PBE predicts that Ge2CdZnO4 (Pm) has a theoretical density of 5.172 g/cc, a mean nearest-neighbour distance of 2.012 Å, a cell parameter a of 5.722 Å, a b of 3.509 Å, a unit-cell parameter c of 6.199 Å and a β angle of the conventional unit cell of 93.27 °.

PBE+D3(BJ) gives Ga2SeS (P63mc) a me* of 0.16 m0.

PET-OMAD-S (machine-learned potential) gives Al5B2P7 (R3m) a lowest zone-centre optic mode frequency (negative when imaginary) of 54.95 cm⁻¹.

PBE+D3(BJ) predicts that HgBrI (P-4m2) has a volume of 36.5 Å3/atom.

PBEsol gives K2TaSbO6 (P4/mmm) a volume of 12.6 Å3/atom.

MACE-MPA-0 (machine-learned potential) predicts that CdCoO2 (R-3m) has a volume of 11.8 Å3/atom.

HSE06 gives SnTiO2S (Pmm2) a calculated direct gap Eg,dir of 0.416 eV.

PBE+D3(BJ) gives In2Ga2SSe3 (P3m1) (-2% uniaxial strain along [11-20]) (remark: without LO-TO splitting) a maximum zone-center phonon frequency (no LO-TO splitting) of 297 cm⁻¹.

When NbP (I41md) is measured, the bulk modulus is 207 GPa (synchrotron XRD in a diamond anvil cell). PBE gives NbP (niobium phosphide) (P63/mmc) a bulk modulus B of 185 GPa.

SevenNet-l3i5+D3(BJ) (machine-learned potential) predicts that Ba2ZrSnO6 (P4/mmm) (-0.5% uniaxial strain along [100]) has a volume of 14.7 Å3/atom.

PBE predicts that HfSi7C8 (P3m1) has a theoretical density of 4.361 g/cc, a mean nearest-neighbour distance of 1.920 Å, a cell parameter a of 3.148 Å, a unit-cell parameter c of 20.91 Å and an average distance from the Hf site to its 4 nearest neighbors of 2.117 Å.

r²SCAN predicts that PbPd2O3 (Cmmm) (at 4 GPa) has a longest center-to-vertex distance in the Pb coordination polyhedron of 2.707 Å and a volumetric strain of -4.746 %.

MACE-MPA-0 (machine-learned potential) gives GeCO4 (P4/nbm) a lowest zone-centre optic mode frequency (negative when imaginary) of 55.48 cm⁻¹.

PBE gives SnSiO4 (I41md) a directionally averaged hole effective mass (harmonic mean) of 1.426 m0.

PBEsol+U predicts that WCrO6 (P4/mmm) (-1% biaxial strain in the (001) plane) (remark: doubtful) has a maximum site-projected spin moment of 0.458 Bohr magnetons.

Measurements on unstrained Al0.25Ga0.25In0.5P (alloy, F-43m) find a band gap of 2.25 eV (disordered alloy, at direct-indirect crossover composition). vdW-DF2 gives In2GaAlP4 (R3m) (+2.4% uniaxial strain along [11-20]) a calculated band-gap energy of 0.64 eV.

HSE06@PBE predicts that a 2D form of HgZnCl4 has a calculated direct gap Eg,dir of 3.763 eV.

PBEsol predicts that WMoO6 (P4/n) (-1.2% biaxial strain in the (001) plane) has a cell parameter a of 5.126 Å, a unit-cell parameter c of 8.030 Å, a theoretical density of 5.916 g/cc, a mean nearest-neighbour distance of 1.802 Å, a min. O–1NN distance of 1.710 Å and a longest center-to-vertex distance in the O coordination polyhedron of 1.894 Å.

rSCAN gives PtSi (platinum silicide) (P213) a density of electronic states g(E) within roughly 0.2 eV on either side of the Fermi level of 0.209 states/eV per atom.

PBEsol gives LaSn2TaO6 (C2/m) a volume of 15.3 Å3/atom.

rigid-ion Morse (force field) predicts that MgNiFe4O8 (R3m) (at 6 GPa) has a volume of 9.8 Å3/atom.

PET-OMat-S (machine-learned potential) gives LaY3Al8 (C2/m) a bulk modulus B of 71 GPa.

SevenNet-0 (machine-learned potential) predicts that Gd2Au2GaAs (P-6m2) (remark: without LO-TO splitting) has a maximum zone-center phonon frequency (no LO-TO splitting) of 177 cm⁻¹.

LDA gives ScAg2 (I4/mmm) (on the lattice of ScCu2) a density of electronic states g(E) within roughly 0.2 eV on either side of the Fermi level of 0.329 states/eV per atom and an average Fermi velocity of 5.620 10⁵ m/s.